[PBEsol] TiFe3In2 [P4/mmm, tetragonal] (remark: doubtful): net magnetic moment μ = 0.67 Bohr magnetons per atom
[rev-vdW-DF2] HgMnBr6 [C2/m, monoclinic]: net magnetic moment μ = 0.37 Bohr magnetons per atom
[HSE06+D3(BJ)] C8H24Cl2CuN4O8 [P-1, triclinic]: net magnetic moment μ = 0.02 Bohr magnetons per atom
[mBEEF] TiCo4Ni [F-43m, cubic] (remark: doubtful): net magnetic moment μ = 0.99 Bohr magnetons per atom
[LDA] fct PtCo (remark: not the ground state): net magnetic moment μ = 0.00 Bohr magnetons per atom [experiment: net moment 1.2 μB/atom]
[HSE06] MnIn2S2Se2 [C2, monoclinic], spins parallel: net magnetic moment μ = 0.71 Bohr magnetons per atom
[r2SCAN] Mn2CoPb3 [Cmmm, orthorhombic]: net magnetic moment μ = 1.55 Bohr magnetons per atom
[r2SCAN] MnCo4Al5 [P4/mmm], +1.5% uniaxial strain along [100], other dimensions held (remark: doubtful): net magnetic moment μ = 0.20 Bohr magnetons per atom
[mBEEF] Pt7Ni [Fm-3m], -2% uniaxial strain along [111]: net magnetic moment μ = 0.28 Bohr magnetons per atom
[HISS] Ni3AlAg2Cu9 [Cm, monoclinic]: net magnetic moment μ = 0.18 Bohr magnetons per atom
[v2-sregTM] RuCrAs2 [Pmc21]: net magnetic moment μ = 0.64 Bohr magnetons per atom
[PBEsol] ZnMn2SnO6 [R3, rhombohedral], spins alternating (0001) planes: net magnetic moment μ = 0.20 Bohr magnetons per atom
[rMS-RPBEl] VNiBi [P63/mmc, hexagonal] (remark: not the ground state): net magnetic moment μ = 0.67 Bohr magnetons per atom
[PBEsol] AgMnF3 [Pm-3m, cubic]: net magnetic moment μ = 0.95 Bohr magnetons per atom
[HSE06] GeMn2F6 [P-31m]: net magnetic moment μ = 1.11 Bohr magnetons per atom
[PBEsol] Os4FeGa5 [P4/mmm], -1.6% biaxial strain in the (110) plane: net magnetic moment μ = 0.09 Bohr magnetons per atom
[r2SCAN] Ti3Cr3CN5 [P3m1, trigonal]: net magnetic moment μ = 0.69 Bohr magnetons per atom
[PBEsol] ZrCo3 [Pm-3m, cubic]: net magnetic moment μ = 0.66 Bohr magnetons per atom
[optB86b-vdW+SOC] manganese ditelluride (MnTe2) [P63mc, hexagonal]: net magnetic moment μ = 1.02 Bohr magnetons per atom
[PBEsol] Fe4Ni5 [I4/m], at 5 GPa: net magnetic moment μ = 1.47 Bohr magnetons per atom
[MS-B86bl] Mn3CuAl4 [Pmmm, orthorhombic], -2.4% biaxial strain in the (001) plane: net magnetic moment μ = 0.76 Bohr magnetons per atom
[r2SCAN+rVV10] TiMoHfO9 [P4mm, tetragonal], on the lattice of TiMoIrO9: net magnetic moment μ = 0.33 Bohr magnetons per atom
[HSE06] Y5Rh2O12 [C2/m], at 4 GPa: net magnetic moment μ = 0.16 Bohr magnetons per atom
[r2SCAN+SOC] FeIr2Zn [P4/mmm, tetragonal], +3% biaxial strain in the (001) plane: net magnetic moment μ = 0.00 Bohr magnetons per atom
[PBEsol+SOC] Li2MnSiSe4 [I-42m, tetragonal], +2.25% biaxial strain in the (001) plane: net magnetic moment μ = 0.62 Bohr magnetons per atom
[optB88-vdW] Hf3FeIr2 [P4/mmm, tetragonal]: net magnetic moment μ = 0.13 Bohr magnetons per atom
[vdW-DF2] FeCo3Ni4 [Immm]: net magnetic moment μ = 1.26 Bohr magnetons per atom
[PBEsol] Cu3Fe2Co [Pm, monoclinic], at 2 GPa: net magnetic moment μ = 1.09 Bohr magnetons per atom
[MS-B86bl] CoPd2 [Immm]: net magnetic moment μ = 0.89 Bohr magnetons per atom
[PBEsol] Fe2Co [I4/mmm, tetragonal]: net magnetic moment μ = 2.30 Bohr magnetons per atom
[HSE06] FePd4Ni4 [C2/m, monoclinic], +1% biaxial strain in the (100) plane (remark: doubtful: the cells may be in different spin or electronic states, so their differences needn't come from the stated change): net magnetic moment μ = 0.89 Bohr magnetons per atom
[PBEsol] MnFe4Co2Pd [P4/mmm, tetragonal]: net magnetic moment μ = 2.12 Bohr magnetons per atom